Pt3Cu (P4/mmm)
functional: TPSS
average volume per atom: 14.4 Å³ per atom

cubic TiMn₂Ga (Fm3̄m), +2.4% biaxial strain in the (001) plane
functional: MACE-MPA-0 (machine-learned potential)
average volume per atom: 13.9 Å³ per atom

tetragonal IrAgCu₆ (P4/mmm)
functional: DFT-PBEsol
average volume per atom: 12.4 Å³ per atom

SrO2 (Cmcm), +2.25% uniaxial strain along [001]
functional: DFT-PBEsol
average volume per atom: 17.2 Å³ per atom
experiment: unstrained SrO2 (I4/mmm): volume = 13.76 Å³/atom (diffraction)

orthorhombic MgPd₅ (Cmmm)
functional: DFT-PBEsol
average volume per atom: 14.7 Å³ per atom

rhombohedral BaMgC₂O₆ (R3̄)
functional: LDA+U
average volume per atom: 11.5 Å³ per atom
experiment: BaMgC2O6 (R32): volume = 12.21 Å³/atom (diffraction)

cubic MgPbF₆ (Fm3̄m)
functional: hybrid DFT (HSE06)
average volume per atom: 16.5 Å³ per atom
experiment: MgPbF6 (R-3): volume = 13.88 Å³/atom (diffraction)

orthorhombic Zr₃MoSi₂ (Cmmm)
functional: PET-OMAD-S (machine-learned potential)
average volume per atom: 17.5 Å³ per atom

trigonal Hg₃SSe₂ (P3m1), at 4 GPa
functional: DFT (r2SCAN)
average volume per atom: 26.6 Å³ per atom

L12 CrPt₃, +1.5% biaxial strain in the (001) plane
functional: PET-OMat-S (machine-learned potential)
average volume per atom: 15.1 Å³ per atom
experiment: unstrained CrPt3 (Pm-3m): volume = 14.52 Å³/atom (diffraction)

tetragonal AlW₄ (I4/m)
functional: DFT (r2SCAN)
average volume per atom: 15.6 Å³ per atom

Si3C (Imm2)
functional: DFT-PBEsol
average volume per atom: 14.7 Å³ per atom

trigonal SrFe₂O₆ (P3̄1m)
functional: DFT (r2SCAN)
remark: not the ground state
average volume per atom: 12.3 Å³ per atom

tetragonal CrAu₂Pd (P4/mmm)
functional: SevenNet-0 (machine-learned potential)
average volume per atom: 16.6 Å³ per atom

rhombohedral LaCl₂I (R3̄m)
functional: PET-OMAD-S+D3(BJ) (machine-learned potential)
average volume per atom: 28.4 Å³ per atom

monoclinic Rb₄AuI₂Cl (P2/m)
functional: PBEsol+D3
average volume per atom: 42.4 Å³ per atom